We ran r²SCAN on TiWSi4 (space group Amm2) and found that its E_form is -0.2 eV atom⁻¹.
We ran MACE-MPA-0 (machine-learned potential) on Be3O4Zn (space group No. 121) and found that its E_form is -2.5 eV atom⁻¹.
When Al2BiSb (space group No. 115) is calculated with PET-MAD-S 1.6 (machine-learned potential), the E_form is -0.1 eV atom⁻¹.
When C4Mo3Si2Zr3 (space group No. 164) is calculated with revPBE (remark: doubtful: it includes the strain energy of another functional's geometry), the E_form is -0.5 eV atom⁻¹.
We ran GGA-PBEsol on rutile GeO2 (space group No. 136) and found that its E_form is -1.8 eV atom⁻¹. Experimentally, GeO2 (P42/mnm) has a formation enthalpy of -580.1 kJ/mol (298.15 K).
When TaWAl6 (space group P4/mmm) is calculated with r2SCAN+SOC, the E_form is -0.2 eV atom⁻¹.
We ran r²SCAN on CoNiSi2 (space group No. 123) (remark: doubtful: it includes the strain energy of another functional's geometry) and found that its E_form is -0.3 eV atom⁻¹.
We ran GGA-PBE on Li5HfP3 (space group C2/c) and found that its E_form is -0.8 eV atom⁻¹.
When CoFePt2 (space group No. 119) is calculated with WC (remark: doubtful: it includes the strain energy of another functional's geometry), the E_form is -0.1 eV atom⁻¹.
We ran PW91 on CoNiO2 (space group No. 227) (remark: doubtful: it includes the strain energy of another functional's geometry) and found that its E_form is -0.6 eV atom⁻¹.
When AlN2Y (space group No. 156) is calculated with optB88-vdW, the E_form is -1.7 eV atom⁻¹.
We ran DFT-LDA on ordered MnSe0.5Te0.5 (space group No. 21) (remark: doubtful: it includes the strain energy of another functional's geometry) and found that its E_form is -0.1 eV atom⁻¹.
We ran SevenNet-0 (machine-learned potential) on O2PbSnTe (space group No. 107) and found that its E_form is -0.9 eV atom⁻¹.
We ran PBE+D3(BJ) on TaW3Se8 (space group Pmm2) and found that its E_form is -0.6 eV atom⁻¹.
We ran GGA-PBEsol on FeGa4 (space group No. 229) (remark: doubtful) and found that its E_form is -0.2 eV atom⁻¹.
We ran PBE+U on O18PbV6Zr2 (space group No. 2) and found that its E_form is -2.5 eV atom⁻¹.
We ran GGA-PBE on CoFePd2 (space group No. 225) (remark: doubtful: it includes the strain energy of another functional's geometry) and found that its E_form is 0.1 eV atom⁻¹.
We ran DFT-LDA on a freestanding sheet of BrHfPPb (remark: doubtful: it includes the strain energy of another functional's geometry) and found that its E_form is -0.7 eV atom⁻¹.
When Al2AsGa2N3 (space group No. 156) is calculated with GGA-PBE, the E_form is -0.6 eV atom⁻¹.
We ran WC on Sb4Si3 (space group No. 220) (remark: doubtful: it includes the strain energy of another functional's geometry) and found that its E_form is 0.3 eV atom⁻¹.
When Ba2O6SbV (space group No. 123) (spins ferromagnetic) is calculated with GGA-PBE, the E_form is -2.3 eV atom⁻¹.
We ran PET-MAD-S 1.6 (machine-learned potential) on InBP2 (space group R3m) and found that its E_form is 0.1 eV atom⁻¹.
We ran r²SCAN on Al3As4In2N (space group No. 160) (remark: doubtful: it includes the strain energy of another functional's geometry) and found that its E_form is -0.4 eV atom⁻¹.
We ran GGA-PBEsol on AlCdInO4 (space group No. 160) and found that its E_form is -2.0 eV atom⁻¹.
When ordered Zr0.25Ti0.75N (space group No. 65) is calculated with GGA-PBE, the E_form is -1.7 eV atom⁻¹.
We ran SevenNet-l3i5 (machine-learned potential) on Cu2InO4Sc (space group No. 164) and found that its E_form is -1.8 eV atom⁻¹.
We ran DFT-LDA on O2Ti (space group No. 152) and found that its E_form is -3.2 eV atom⁻¹. Experiment gives O2Ti (rutile, P42/mnm) a formation enthalpy of -939.73 kJ/mol, or -3.2465 eV/atom (298.15 K).
We ran GGA-PBEsol on ordered InAs0.2Sb0.8 (space group No. 160) and found that its E_form is -0.1 eV atom⁻¹.
When AgBiBr6Cs2 (space group No. 123) is calculated with PET-OMat-S (machine-learned potential), the E_form is -1.2 eV atom⁻¹.
We ran GGA-PBE on GeHf2O6 (space group No. 139) (remark: doubtful: it includes the strain energy of another functional's geometry) and found that its E_form is -2.5 eV atom⁻¹.
We ran GGA-PBE on AsCl2CsSr2 (space group No. 187) and found that its E_form is -1.7 eV atom⁻¹.
When AlCuLi6 (space group No. 187) is calculated with PET-OMAD-S (machine-learned potential), the E_form is 0.0 eV atom⁻¹.